Calculated properties

| compound | symmetry | method | result | measured |
|---|---|---|---|---|
| Mn2TcF6 | #162 | r2SCAN+U | largest atomic magnetic moment 4.26 μ_B; saturation magnetic polarisation Js 0.46 T; FM stabilisation energy against the most favourable competing order -39 meV per magnetic atom | - |
| Ti2HgC | #194 | r²SCAN | net spin moment 0.00 μB per atom | - |
| potassium vanadium trioxide | #57 | GGA-PBE | heat of formation -2.37 eV per atom | formation enthalpy -1170 kJ/mol (orthorhombic) |
| LaAc3Te6 | R-3c | r2SCAN+rVV10 | volume 36.7 Å³ per atom | - |
| CuAl2PS2 | #119 | r2SCAN+rVV10 | ρ 3.11 g/cc; cohesive energy per atom 4.42 eV per atom | - |
| yttrium tetrahydroborate | #215 | r2SCAN+rVV10 | net spin moment 0.00 μB per atom | - |
| barite-type anhydrous calcium sulfate | - | G0W0 from r2SCAN, before the exciton | calculated G₀W₀ quasiparticle gap (excitonic effects neglected) 9.90 eV | - |
| Eu2Rh5B4 | #69 | r²SCAN | volume 13.9 Å³ per atom | volume 13.91 Å³/atom (diffraction) |
| NaVW2O8 | #13 | r2SCAN+U | ρ 6.71 g/cc; signed distance to the hull of all other phases (positive above) -14 meV atom⁻¹ | - |
| Tl2AgCuTe2 | P21/m | r2SCAN+rVV10 | bulk elastic modulus 47 GPa | - |
| Na5Mn6As6 | #35 | GGA-PBE | heat of formation -0.36 eV per atom | - |
| NaInBr2 | #63 | r2SCAN+rVV10 | net spin moment 0.00 μB per atom | - |
| BiAs3Te6 | R-3m | r2SCAN+rVV10 | net spin moment 0.00 μB per atom | - |
| NbReTe | #216 | r²SCAN | heat of formation 0.01 eV per atom | - |
| NbFe3Al6 | #25 | r²SCAN | net spin moment 0.00 μB per atom | - |
| lithium boronitride | #12 | r²SCAN | ε∞ (r2SCAN) 3.62 | - |
| RbLuSe2 | #166 | HSE | calculated band gap 2.82 eV | - |
| Ra2Ba2SbI5 | #71 | r2SCAN+rVV10 | heat of formation -1.86 eV per atom | - |
| marcasite sodium hyperoxide | - | HSE | volume 13.7 Å³ per atom | volume 13.53 Å³/atom (diffraction) |
| Cs2TiGe3O9 | P63/m | r2SCANh | heat of formation -2.24 eV per atom | - |
| TiFe7 | #229 | r²SCAN | net spin moment 1.93 μB per atom | - |
| Cs2PtP2 | #12 | r²SCAN | calculated band gap 1.25 eV | - |
| Mn2Ni2GeAs | #187 | r²SCAN | ρ 7.83 g/cc; signed distance to the hull of all other phases (positive above) 95 meV atom⁻¹; cohesive energy per atom 4.02 eV per atom; N(EF) 0.49 per eV per atom | - |
| FeMo2O4 | I41/amd | r2SCAN+U | signed distance to the hull of all other phases (positive above) -12 meV atom⁻¹ | - |